Computed values

Ca₇Fe₂O₁₀ in R-3m, No. 166 was studied in r²SCAN+U+rVV10, where its net magnetization equals 0.00 μ_B/atom.
Tl₃LuI₆ in C2, No. 5 was studied in HSE06, where its theoretical E_g equals 3.57 eV.
Within r²SCAN, NaTbO₂ in C2/m, No. 12 is found to have an E_form of -3.06 eV per atom.
Within HSE06, TlInO₂ in R-3m, No. 166 is found to have a theoretical E_g of 1.35 eV.
Within r²SCAN+U, LiMn3Cr2O8 in Cm is found to have an atomic volume of 10.5 Å^3/atom.
CdSb₂O₆ in P-31m, No. 162 was studied in r²SCAN with spin-orbit coupling, where its VBM spin splitting (r2SCAN) equals 0.000 meV, its Rashba parameter at the VBM (r2SCAN) equals 0.00 eV Å, its spin splitting at the bottom of the conduction band with the r2SCAN meta-GGA equals 0.000 meV, its CBM Rashba splitting parameter calculated with r²SCAN equals 0.00 eV Å and its valence-band-edge valley splitting calculated with r²SCAN equals 0.000 meV.
Si₂NH₇ in P2₁, No. 4 was studied in HSE06, where its theoretical E_g equals 5.81 eV.
Within PBE, Zn2(AsO4)(OH) in P-1 is found to have a theoretical smallest valence-to-conduction band separation at the same k-point of 2.52 eV.
rock salt calcium sulfide in Fm-3m, No. 225 was studied in rev-vdW-DF2, where its net magnetization equals 0.00 μ_B/atom.
MgMnP2O6 in P312 (start: r²SCAN) was studied in G0W0 from r²SCAN, where its r2SCAN+G0W0 band gap equals 7.05 eV, its minimum direct quasiparticle gap within a single spin channel (G_0W_0, r²SCAN starting point) equals 7.10 eV, its energy separation between spin-up and spin-down conduction band edges from one-shot GW on r2SCAN equals 0.00 eV and its energy separation between the spin-up and spin-down valence band maxima in single-shot GW starting from r2SCAN equals 0.00 eV.
Within r²SCANh, Ba₃Fe₂RhO₉ in R-3m, No. 166 is found to have an E_form of -2.10 eV per atom.
Within HSE06+D3, Tl₂CuCoFeS₄ in P4₂22, No. 93 is found to have a largest atom-resolved magnetic moment of 3.68 μ_B, a saturation magnetization of 0.00 T and a ferromagnetic stabilization energy relative to the lowest competing magnetic order of -187 meV per magnetic atom.
HSi₂O₃Br in P1, No. 1 was studied in rev-vdW-DF2, where its net magnetization equals 0.00 μ_B/atom.
Within r²SCAN, ScCo₂Zn in Fm-3m, No. 225 is found to have an E_form of -0.08 eV per atom.
Cu₃BrCl₂ in Imm2, No. 44 was studied in r²SCAN+rVV10, where its theoretical density equals 4.75 g cm⁻³, its formation energy ΔE_cp relative to the most competing phases equals 56 meV atom⁻¹ and its E_coh equals 3.24 eV per atom.
Within r²SCAN, LaLu₃O₆ in P2₁/m, No. 11 is found to have a theoretical smallest valence-to-conduction band separation at the same k-point of 4.83 eV.
Within r²SCAN, CuMnWS₄ in P-42c, No. 112 is found to have an atomic volume of 24.1 Å^3/atom.
Cs2BaSrI6 in P21/m was studied in HSE06, where its theoretical E_g equals 4.48 eV.
As measured, Cu2CdGeS4 (Pmn21) has a volume of 19.85 Å³/atom (diffraction). copper cadmium germanium sulfide (Cu₂CdGeS₄) in Cmc2₁, No. 36 was studied in r²SCAN, where its atomic volume equals 19.8 Å^3/atom.
Within PBE, K₃LiPd₂O₆ in C2/m, No. 12 is found to have a theoretical density of 4.63 g cm⁻³ and an E_coh of 3.58 eV per atom.
BaCu₄Sn₂ in R-3m, No. 166 was studied in r²SCAN, where its net magnetization equals 0.00 μ_B/atom.
BiSn₂Se₂I₃ in Cmc2₁, No. 36 was studied in DD-RSH-CAM with spin-orbit coupling, where its theoretical E_g equals 1.37 eV.
Within r²SCAN, LiNi₃ in Imm2, No. 44 is found to have an E_form of 0.01 eV per atom.
SrCa₃Si₂O₈ in P-3m1, No. 164 was studied in r²SCAN, where its atomic volume equals 14.5 Å^3/atom.